Computed values

Within LAK, chromium ditelluride (CrTe2) (Pa-3) (ferromagnetically ordered) is found to have a magnetization M of 1.33 μB/atom. As measured, CrTe2 (P-3m1) has a saturation moment per atom of 0.7 μB (magnetisation).